{"compound": "manganese(II) aluminate spinel", "space_group": "Fd-3m", "system": "-2.4% (001) biaxial strain, out-of-plane dimension fixed", "method": "r²SCAN", "largest local magnetic moment (spin contribution) [μB]": 4.410, "energy relative to the unstrained structure [meV atom⁻¹]": 17.44, "average in-plane stress (σxx + σyy)/2 (tensile > 0) [GPa]": -11.97, "measured": "unstrained MnAl2O4 (spinel, Fd-3m): ordered moment 3.3 μB (for Mn, neutron diffraction)"}
{"compound": "LaMn2PbO6", "space_group": "R32", "method": "PBE+U", "largest local magnetic moment (spin contribution) [μB]": 3.700}
{"compound": "NiPt", "space_group": "R-3m", "system": "(11-20)-layered antiferromagnetic order", "method": "GGA-PBE", "largest local magnetic moment (spin contribution) [μB]": 0.360, "relative energy E_rel (FM-initialized state taken as zero) [meV per Ni atom]": 72.26, "measured": "Ni0.5Pt0.5 (alloy, Fm-3m): ordered moment 0.28 μB (for Ni, magnetic diffuse neutron scattering)"}
{"compound": "Ru2Co2Cu3Al7", "space_group": "P4mm", "system": "at a pressure of 6 GPa", "method": "GGA-PBE", "remark": "doubtful", "largest local magnetic moment (spin contribution) [μB]": 0.258}